Calculated properties

formula & space group & system & theory & remark & highest phonon wavenumber at q = 0 (without LO–TO splitting) [cm^-1] & experiment \\
\hline
Co4GeSi3 & R3 & +1.5% uniaxial strain along [0001] & PBEsol & without LO-TO splitting & 426 & - \\
AuAg9In2 & Cmmm & - & PET-OMAD-S (machine-learned potential) & without LO-TO splitting & 163 & - \\
Sn2SSe & R-3m & in the Pb2SSe lattice & MACE-MPA-0 (machine-learned potential) & without LO-TO splitting & 160 & - \\
SrAg2Si2 & I4/mmm & under biaxial strain of -1% in the (001) plane & PET-OMAD-S (machine-learned potential) & without LO-TO splitting & 409 & - \\
Hg2SeTe & P-4m2 & on the lattice of Cd2SeTe & MACE-MPA-0 (machine-learned potential) & without LO-TO splitting & 131 & - \\
GeSn9 & R3m & - & MACE-MPA-0 (machine-learned potential) & without LO-TO splitting & 181 & - \\
zinc-blende CdTe & - & - & r2SCAN & without LO-TO splitting & 137 & highest zone-centre phonon 141 cm⁻¹ (Raman scattering) \\
ε-HfH2 & I4/mmm & - & MACE-MPA-0 (machine-learned potential) & doubtful: it relaxed to a cell whose proportions differ from the given one's by over 8%; without LO-TO splitting & 1280 & - \\
ZrWVC3 & P3m1 & - & PET-OMAD-S (machine-learned potential) & without LO-TO splitting & 700 & - \\
CdZnAsI & R3m & - & PET-OMAD-S (machine-learned potential) & without LO-TO splitting & 258 & - \\
2H-PbI2 & P-3m1 & (0001) biaxial strain, ε∥ = -2.25%, ε⊥ = 0 & PBE+D3(BJ) & without LO-TO splitting & 117 & PbI2 (layered hexagonal, P-3m1): highest zone-centre phonon 94.1 cm⁻¹ (film, 300 K, Raman) \\
SnSi3 & R3m & +1.5% uniaxial strain along [0001] & GFN1-xTB (tight binding) & without LO-TO splitting & 444 & - \\